DFT results

compound & symmetry & expt. & method & remark & result \\
\hline
RaPdO$_{2}$ & Cmcm, No. 63 & - & GGA-PBEsol & doubtful & average high-frequency dielectric constant 5.739; directionally averaged long-wavelength refractive index 2.396 \\
AgSbO2 & P21/m & - & GGA-PBEsol & - & average high-frequency dielectric constant 5.930; directionally averaged long-wavelength refractive index 2.435 \\
CaUO4 & R-3m & - & r²SCAN & - & average high-frequency dielectric constant 5.639; directionally averaged long-wavelength refractive index 2.375; optical anisotropy Δn (n$_{e}$ − n$_{o}$) -0.308 \\
CdZnSnCaO4 & Pm & - & GGA-PBEsol & doubtful & average high-frequency dielectric constant 5.948; directionally averaged long-wavelength refractive index 2.439 \\
Pb5SSe2Te2 & I4mm & - & GAM & doubtful & average high-frequency dielectric constant 18.77; directionally averaged long-wavelength refractive index 4.332 \\
ScIn$_{2}$Ga$_{3}$N$_{6}$ & P3m1, No. 156 & - & DFT-LDA & doubtful & average high-frequency dielectric constant 7.676; directionally averaged long-wavelength refractive index 2.771 \\
Na$_{2}$ScSbS$_{4}$ & P2/m, No. 10 & - & GGA-PBEsol & - & average high-frequency dielectric constant 8.045; directionally averaged long-wavelength refractive index 2.836 \\
Cs$_{4}$BiSbO$_{5}$ & Cm, No. 8 & - & GGA-PBEsol & - & average high-frequency dielectric constant 3.503; directionally averaged long-wavelength refractive index 1.871 \\
KGaPH & P3m1, No. 156 & - & GGA-PBEsol & - & average high-frequency dielectric constant 6.642; directionally averaged long-wavelength refractive index 2.577 \\
Au$_{2}$AsPO$_{8}$ & P-4, No. 81 & - & GGA-PBEsol & - & average high-frequency dielectric constant 5.105; directionally averaged long-wavelength refractive index 2.260 \\
Yb$_{6}$O$_{6}$SeS$_{2}$ & P-31m, No. 162 & - & GGA-PBEsol & - & average high-frequency dielectric constant 5.333; photon energy at which the absorption coefficient reaches 10 μm⁻¹ 4.322 eV; reflectivity R(λ = 589 nm) 18.21 %; optical constant n at 589 nm 2.489; optical extinction coefficient at a wavelength of 589 nm 0.000; optical constant n at 193 nm 3.154 \\
CsRb$_{3}$Au$_{4}$O$_{4}$ & Imm2, No. 44 & - & GGA-PBEsol & - & average high-frequency dielectric constant 4.046; directionally averaged long-wavelength refractive index 2.011 \\
Li2CdSiTe3Se & Cm & - & GGA-PBEsol & doubtful & average high-frequency dielectric constant 7.216; directionally averaged long-wavelength refractive index 2.686 \\
Cs2YbBr3Cl & Immm & - & GGA-PBEsol & - & average high-frequency dielectric constant 2.901; directionally averaged long-wavelength refractive index 1.703 \\
CsKH$_{2}$Br$_{4}$ & I422, No. 97 & - & GGA-PBEsol & - & average high-frequency dielectric constant 2.901; directionally averaged long-wavelength refractive index 1.703; optical anisotropy Δn (n$_{e}$ − n$_{o}$) -0.175 \\
MgZnSe$_{2}$ & Pna2$_{1}$, No. 33 & - & GAM & - & average high-frequency dielectric constant 5.406; directionally averaged long-wavelength refractive index 2.325 \\
Na$_{2}$LiRhH$_{6}$ & Fm-3m, No. 225 & - & GGA-PBEsol & - & average high-frequency dielectric constant 4.297; directionally averaged long-wavelength refractive index 2.073; optical anisotropy Δn (n$_{e}$ − n$_{o}$) 0.000 \\
Ba$_{2}$CN$_{2}$Br$_{2}$ & C2/m, No. 12 & - & GGA-PBEsol & - & average high-frequency dielectric constant 3.505; directionally averaged long-wavelength refractive index 1.872 \\
Sc4AlAs3Se3 & Pmm2 & - & GGA-PBEsol & - & average high-frequency dielectric constant 7.684; directionally averaged long-wavelength refractive index 2.772 \\
Mg2ZnHgSe4 & Cm & - & GGA-PBEsol & doubtful & average high-frequency dielectric constant 6.923; directionally averaged long-wavelength refractive index 2.631 \\
HfSnPtS$_{6}$ & P312, No. 149 & - & EV93 & - & average high-frequency dielectric constant 7.656; directionally averaged long-wavelength refractive index 2.767 \\
MgAlGaO4 & Cm & - & r²SCAN & - & average high-frequency dielectric constant 3.254; directionally averaged long-wavelength refractive index 1.804 \\
vacancy-ordered double perovskite rubidium hexachlorostannate(IV) & - & refractive index = 1.665 (powder, at 589 nm, grain immersion in white light) & GGA-PBEsol & - & average high-frequency dielectric constant 2.963; directionally averaged long-wavelength refractive index 1.721; optical anisotropy Δn (n$_{e}$ − n$_{o}$) 0.000 \\
Li$_{4}$S$_{3}$OH$_{4}$ & Pm, No. 6 & - & AK13 & - & average high-frequency dielectric constant 2.537; directionally averaged long-wavelength refractive index 1.593 \\
RbNaCuAs & Ama2, No. 40 & - & GGA-PBEsol & doubtful & average high-frequency dielectric constant 8.249; directionally averaged long-wavelength refractive index 2.872 \\
CuAgAl$_{2}$S$_{2}$Te$_{2}$ & P1, No. 1 & - & GGA-PBEsol & doubtful & average high-frequency dielectric constant 8.384; directionally averaged long-wavelength refractive index 2.896 \\
CsRbIn$_{2}$Br$_{4}$ & C2, No. 5 & - & GGA-PBEsol & - & average high-frequency dielectric constant 3.938; directionally averaged long-wavelength refractive index 1.984 \\
YLuBiSbO$_{8}$ & C2, No. 5 & - & GGA-PBEsol & doubtful & average high-frequency dielectric constant 5.546; directionally averaged long-wavelength refractive index 2.355 \\
MgZn2V2O8 & C2/m & - & r²SCAN+D3(BJ)-ATM & - & average high-frequency dielectric constant 4.133; directionally averaged long-wavelength refractive index 2.033 \\
RbSn$_{2}$Cl$_{5}$ & I4/mcm, No. 140 & - & GGA-PBEsol & doubtful & average high-frequency dielectric constant 4.348; directionally averaged long-wavelength refractive index 2.085 \\
Ba$_{2}$MgSeO$_{6}$ & Fm-3m, No. 225 & - & SOGGA & doubtful & average high-frequency dielectric constant 4.412; directionally averaged long-wavelength refractive index 2.100 \\
MgSiPAs & I2$_{1}$2$_{1}$2$_{1}$, No. 24 & - & GGA-PBEsol & doubtful & average high-frequency dielectric constant 9.550; directionally averaged long-wavelength refractive index 3.090 \\